DFT results

vacancy-ordered double perovskite rubidium hexabromotellurate(IV) (space group Fm-3m, No. 225), structure from r2SCAN with the rVV10 vdW correction; G0W0 from HSE06; computed energy gap: 3.42 eV; vs observed: optical gap = 2.07 eV (powder, UV-visible absorption edge)
KTaO3 (space group Pm-3m); hybrid DFT (HSE06) (remark: the highest polar mode's); νTO(Γ): 528 1/cm
Heusler MnRu2Ge; r2SCAN+D3 (remark: in its own antiferromagnetic order); magnetic moment per atom: 0.00 μB per atom
copper diphosphide (space group P21/c, No. 14), based on the r2SCAN crystal structure; HISS; computed direct band gap: 1.91 eV
beryllium aluminium oxide (space group Pnma, No. 62); r2SCAN0 (remark: of the electrons alone, at long wavelengths); index of refraction: 1.69; birefringence: 0.00467; vs observed: refractive index = 1.75 (at 589 nm), size of the birefringence = 0.009 (chrysoberyl, single crystal, at 589 nm)
B2 RhAl (space group Pm-3m); DFT (r2SCAN); E_form: -1.17 eV atom⁻¹; vs observed: formation enthalpy = -212.7 kJ/mol (powder, direct synthesis calorimetry)
post-perovskite calcium iridate; optB86b-vdW; E_form: -1.89 eV atom⁻¹
tetragonal potassium hyperoxide; BLYP; spin moment per O atom: 0.33 μB
Cr2K3P3S12 (space group P21/c, No. 14); DFT (r2SCAN); mean atomic volume: 27.3 Å^3/atom; vs observed: volume = 26.15 Å³/atom (diffraction)
triclinic zinc molybdenum oxide; revPBE+D3 (remark: D3 may have made this false); high-frequency relative permittivity: 3.73
X2-Y2SiO5 (space group C2/c); RPBE; mean atomic volume: 14.2 Å^3/atom; vs observed: volume = 13.32 Å³/atom (diffraction)
dipotassium tetracyanozincate (space group Fd-3m, No. 227); hybrid DFT (HSE06); mean atomic volume: 22.9 Å^3/atom; vs observed: volume = 22.41 Å³/atom (diffraction)